First-principles data

formula  space group  case  method  remark  result  lab value
Mg$_3$STe$_2$(11$\bar{2}$0) surface  P$\bar{3}$m1  10.0 Å slab  r2SCAN+D3(BJ)  doubtful: it includes the strain energy of another functional's geometry  surface energy γ 0.74 J/m²  -
AlCd  R$\bar{3}$m  -  PBEsol  -  E$_f$ 0.10 eV/atom  -
Ca$_2$NI(11$\bar{2}$0) surface  R$\bar{3}$m  3.8 Å slab  PBEsol  -  calculated band gap E$_g$ 1.44 eV  -
BP  P6$_3$/mmc  -  rev-vdW-DF2  -  volume per atom 15.9 Å³ per atom  BP (F-43m): volume = 11.68 Å³/atom (diffraction)
CoBi  P63/mmc  neutral Co vacancy, 32-atom cell  r2SCAN  -  DOS near E$_F$ (about ±0.4 eV) 0.847 states/eV per atom  -
SnZrSe$_4$  P2/m  Sb replacing Se (SbSe) (next to 2 Sn and 1 Zr), substituted fraction x = 1/16  PBE+D3(BJ)  -  DOS near E$_F$ (about ±0.4 eV) 0.280 states/eV per atom  -
α-BiB3O6  C2  neutral O vacancy (site 1 of 3), 30-atom cell, from the pure elements  r2SCAN  doubtful: it includes the strain energy of another functional's geometry  formation energy E$_f$ 6.41 eV  -
ordered Ta$_{0.5}$Nb$_{1.5}$O$_5$  Pm  -  r2SCAN  -  volume per atom 17.2 Å³ per atom  -
ordered MgCl$_{1.5}$Br$_{0.5}$(11$\bar{2}$0) surface  P$\bar{6}$m2  10.8 Å slab  LDA  -  ionisation energy 6.70 eV  -
FeNiB2  P21/m  -  PBEsol  -  unit-cell edge length a 3.921 Å; cell length b 3.017 Å; c-axis lattice parameter 5.193 Å; density ρ 7.364 g/cm3; ⟨d$_{NN}$⟩ 1.944 Å; β (conventional cell) 91.66 degrees  -
ZnCdMgTe$_3$(11$\bar{2}$0) surface  P3m1  4.5 Å slab  PBE0@PBE  -  calculated band gap E$_g$ 3.76 eV  -
CsCl-type CsBr  -  -  SevenNet-0 (machine-learned potential)  -  volume per atom 42.5 Å³ per atom  -
ReMoTa$_2$S$_4$Te$_4$  Pm  -  PBE+D3(BJ)  -  E$_f$ -0.65 eV/atom  -
PtMg$_2$Si(10$\bar{1}$0) surface  P6$_3$/mmc  3.7 Å slab  PBE  doubtful: it includes the strain energy of another functional's geometry  surface energy γ 1.20 J/m²  -
MoZrN$_2$(11$\bar{2}$0) surface  P$\bar{6}$m2  4.5 Å slab  PBE  -  ⟨d$_{NN}$⟩ 2.054 Å; extent of the slab's atomic coordinates along the surface normal 3.048 Å; shortest interatomic distance d$_{min}$ 2.023 Å  -
Ta$_3$HfSe$_5$O$_3$  Pmm2  -  MACE-MPA-0 (machine-learned potential)  doubtful: the cell and its end members may not have kept one structure  enthalpy of mixing ΔH$_{mix}$ from the Pmmm end members HfTa$_3$O$_8$ and HfTa$_3$Se$_8$ 92.03 meV atom⁻¹  -
rocksalt YS(001) surface  Fm$\bar{3}$m  5.5 Å slab  r2SCAN  -  DOS near E$_F$ (about ±0.2 eV) 0.345 states/eV per atom  -
Ru2PSb  Pmn21  Se substituting for P, 12.5% Se  PBEsol  doubtful: the average over energy may be far from the value at the Fermi level itself, and can even change the other way  DOS near E$_F$ (about ±0.4 eV) 0.619 states/eV per atom  -
Hg$_2$Ca$_3$  -  (100)-oriented film, ~8 Å thick, outermost Hg replaced by Ag  PBE+D4  -  calculated band gap E$_g$ 0.00 eV  -
ordered Hf$_{0.5}$Zr$_{0.5}$S$_2$  C2/m  two-dimensional structure, thickness 1 layer  MACE-MPA-0+D3(BJ) (machine-learned potential)  -  E$_f$ -1.57 eV/atom  -
wurtzite AlN  P63mc  (10-10) surface, 8.1 Å film  PBE  -  ionisation energy 5.61 eV  AlN (P63mc): ionisation energy = 9.5 eV (air-exposed epitaxial film, unchanged after sputter and anneal, synchrotron ARUPS)
AuS  P6$_3$mc  -  PBEsol  -  E$_f$ 0.19 eV/atom  -
AuHO$_2$  Pmn2$_1$  two-dimensional structure, 2L  rVV10  -  energy of cleavage 0.45 J/m²  -
MgSnN2  P3m1  (11-20) surface, 6.9 Å film  SevenNet-0+D3(BJ) (machine-learned potential)  -  surface energy γ 1.48 J/m²  -